Calculated properties

PBEsol gives Cd5S2Te3 (#119) a hole eff. mass (directional harmonic avg.) of 0.159 m₀, a Voigt–Reuss–Hill shear modulus of 14.88 GPa, a polycrystalline Young's modulus (Hill) of 40.46 GPa, a stiffness matrix element C11 of 74.81 GPa and a stiffness matrix element C12 of 30.54 GPa.
HSE06 predicts that HgTlInSnBr4 (Cm) (remark: without LO-TO splitting) has an ω_max(Γ) of 126 cm⁻¹.
AM05 gives In4GaP3Sb2 (#44) (remark: doubtful: it includes the strain energy of another functional's geometry) a formation energy from the elements of -0.1 eV/atom.
PBEsol gives BiNbO4 (P-1) a static dielectric constant κ of 50. Experimentally, BiNbO4 (Pnna) has a static permittivity of 41.5 (ceramic, microwave, with 0.4 wt% B2O3 sintering aid, sintered 960 C).
HSEsol+SOC gives InAuNiSn (#156) (biaxially strained by -0.75% in the (11-20) plane) a density of states within about 0.2 eV of the Fermi energy of 0.372 states/eV per atom, an average vF of 10.05 10⁵ m/s and a half-trace of the in-plane stress tensor (compression negative) of -1.225 GPa.
LDA predicts that In7As2Sb5 (#160) (remark: doubtful: it includes the strain energy of another functional's geometry) has a formation energy from the elements of -0.1 eV/atom.
PBEsol predicts that Rb6ICl5 (#189) has a volume per atom of 37 Å^3/atom.
HISS gives MgCd5S2Te4 (#156) a minimum optical phonon frequency ω_min at the Γ point (imaginary modes negative) of 21.64 cm⁻¹.
HSE06 predicts that BaTl2Se4 (#66) has a theoretical E_gap of 1.9 eV.
r²SCAN gives V2Fe (P-3m1) (at 5 GPa) a relative volume variation of -1.999 %.
r²SCAN gives TiIrMgAl (F-43m) a volume per atom of 15 Å^3/atom.
HSE12s predicts that Fe7Al2 (#164) has a density of states within about 0.2 eV of the Fermi energy of 0.462 states/eV per atom, a spin polarization near EF of -49.23 % and a largest on-site spin moment of 3.332 Bohr magnetons.
r²SCAN predicts that HfV2PtS8 (#12) (in the HfSn2PtS8 lattice) has a magnetic moment per atom of 0.2 Bohr magnetons per atom.
PBEsol predicts that Ga3AlPSb3 (Cm) (+1% biaxial strain in the (010) plane) has a volume per atom of 27 Å^3/atom.
r²SCAN gives Mn2RuSi (#216) (remark: doubtful: the run may have ended in a false, metastable or unconverged electronic or spin state) a cell length a of 5.968 Å, a ρ_calc of 7.469 g cm⁻³ and an average nearest-neighbor distance ⟨dNN⟩ of 2.584 Å. Experiment gives it a = 5.826 Å.
HSE06 gives L10 VPt (uniaxially strained by -1% along [001]) a volume per atom of 14 Å^3/atom. In the lab, unstrained VPt (P4/mmm) shows a volume of 14.08 Å³/atom (diffraction).